DFT results

At the PBEsol level, Ti6CoPt in I4/mmm shows a volumetric mass density of 7.409 g cm⁻³, an average nearest-neighbor distance ⟨dNN⟩ of 2.670 Å, a cell parameter a of 4.305 Å, a length of lattice vector c of 13.09 Å and a mean Pt-site bond distance (CN = 12) of 2.774 Å.
According to MS0, AsBaO6V in P-31c has a hole effective mass (harmonic mean over directions) of 1.602 m_0 and an E − E(P312 ordering) of -0.137 meV per atom.
According to rVV10, C12H12Br2Cl2CuN2 in P-1 has a mean atomic volume of 12 Å3/atom. When it is measured, the volume is 12.40 Å³/atom (111 K, diffraction).
At the PBEsol level, BaCu2Rh3 in P6/mmm shows a bulk modulus B of 138 GPa.
According to HSE06, B2Hf3 in P4/mbm has a DOS within ~0.2 eV of EF of 0.722 states/eV per atom.
According to PBEsol, SrMg3SiN4 in Cm has a lowest q = 0 optical phonon frequency ν_opt (minus sign if imaginary) of 114.8 cm⁻¹, a mean electronic dielectric constant ε∞ of 5.389 and a polarization-averaged long-wavelength refractive index of 2.321.
At the r2SCAN level, CdO4Sr3 in Pm-3m shows a bulk modulus B of 101 GPa.
At the PET-OMat-S (machine-learned potential) level, Co2Ni3Pd2 in C2/m (remark: without LO-TO splitting) shows an ω_max(Γ) of 251 cm⁻¹.
At the mBEEF level, BrCl5Cs2Pb in I4mm (remark: doubtful) shows a hole effective mass (harmonic mean over directions) of 1.844 m_0.
At the mTASK level, orthorhombic perovskite barium metatitanate (remark: doubtful) shows a hole effective mass (harmonic mean over directions) of 1.444 m_0.
According to LDA, B2Ni5 in Cmmm (spin-restricted) has a DOS within ~0.4 eV of EF of 0.997 states/eV per atom.
At the rev-vdW-DF2 level, O5PdS2 in C2/c (ε_biax = -1.2% in the (010) plane) shows a maximum distance from S to its first-shell neighbors of 1.700 Å and an out-of-plane strain normal to (010) of 1.551 %.